First-principles data

Q: What does r2SCAN give for Ga substituting for Ge in alpha-quartz GeO2 (P3121) (16.7% Ga)?
A: The lattice constant a is 5.014 Å, the lattice constant c is 5.590 Å, the mean distance from the doped site to its 4 nearest neighbours is 1.837 Å and the change in volume per atom is -0.088 %.

Q: What does PBE give for In₂GaAs₂Sb (Imm2)?
A: The lattice constant a is 4.378 Å, the lattice constant b is 13.07 Å, the lattice constant c is 6.196 Å, the density is 5.348 g/cm³, the mean distance to the nearest neighbour is 2.592 Å and the shortest distance between two atoms is 2.507 Å.

Task: estimate the PBEsol result for a (101̄0)-oriented slab of ZnTe (thickness: approx. 7 Å).
Answer: lattice constant a 4.278 Å, lattice constant b 7.044 Å, mean distance to the nearest neighbour 2.558 Å and height between the outermost atoms 5.390 Å

Task: estimate the PBEsol result for PdPtGeSi (Pmn2₁).
Answer: lattice constant a 3.563 Å, lattice constant b 5.700 Å, lattice constant c 6.047 Å, density 10.88 g/cm³, mean distance to the nearest neighbour 2.448 Å and shortest distance between two atoms 2.417 Å

Q: What does r2SCAN give for Ge at the P position in LiZnPS₄ (I4̄) (on 1 of 5 sublattice sites)?
A: The lattice constant a is 5.741 Å, the lattice constant c is 9.136 Å, the mean distance from the doped site to its 4 nearest neighbours is 2.204 Å and the change in volume per atom is 1.174 %.

Q: What does PBE give for MgYAuPb (I4̄m2) (biaxially strained by -1% in the (001) plane)?
A: The lattice constant a is 5.061 Å and the lattice constant c is 7.357 Å.

In experiments on AuSb2 (Pa-3), a = 6.64 Å (C2 (pyrite type)) and the density is 9.98 g/cm³ (cubic).
Task: estimate the PBEsol result for pyrite-type AuSb₂.
Answer: lattice constant a 6.671 Å, density 9.856 g/cm³, mean distance to the nearest neighbour 2.765 Å and shortest distance between two atoms 2.765 Å

As measured, EuRu4P12 (Im-3) has a = 8.041 Å (X-ray diffraction).
Q: What does LDA give for skutterudite EuRu₄P₁₂?
A: The lattice constant a is 7.971 Å.

Q: What does PBEsol give for Te at the S position (next to 3 Cd and 1 Hg) in ordered Hg₀.₅Cd₀.₅S (P6₃mc) (on 1 of 16 sublattice sites)?
A: The lattice constant a is 4.176 Å, the lattice constant c is 13.61 Å, the mean distance from the doped site to its 4 nearest neighbours is 2.743 Å and the change in volume per atom is 2.119 %.

Q: What does PBEsol give for Si at the P position (site 4 of 4) in ordered In₀.₆Ga₀.₄P₀.₈As₀.₂ (R3m) (8.33% Si doping)?
A: The lattice constant a is 4.074 Å, the lattice constant c is 49.75 Å, the mean distance from the doped site to its 4 nearest neighbours is 2.471 Å and the change in volume per atom is 0.291 %.

Task: estimate the PBEsol result for CdZnSeTe (P3m1).
Answer: lattice constant a 4.271 Å and lattice constant c 14.11 Å

Task: estimate the PBE result for Sb at the Ti position in ordered Zr₀.₅Ti₀.₅O₂ (I4̄m2) (on 1 of 5 sublattice sites).
Answer: lattice constant a 3.942 Å, lattice constant c 10.42 Å, mean distance from the doped site to its 6 nearest neighbours 2.105 Å and change in volume per atom 2.719 %

Q: What does PBE give for Ba₃HfZr₂O₉ (P4/mmm)?
A: The lattice constant a is 4.224 Å and the lattice constant c is 12.68 Å.

Task: estimate the PBE result for MoGeSi (I4mm).
Answer: lattice constant a 3.278 Å and lattice constant c 8.087 Å

Q: What does PBEsol give for In substituting for Ga in Al3GaAs4 (P-43m) (1 in 4)?
A: The lattice constant a is 5.702 Å, the mean distance from the doped site to its 4 nearest neighbours is 2.608 Å and the change in volume per atom is 1.302 %.

Q: What does PBE+D3(BJ) give for Sn at the Al position (site 4 of 4) in ordered AlSe₀.₇₅S₀.₂₅ (P3m1) (6.25% Sn doping)?
A: The lattice constant a is 3.690 Å, the lattice constant c is 16.14 Å, the mean distance from the doped site to its 4 nearest neighbours is 2.645 Å and the change in volume per atom is -0.043 %.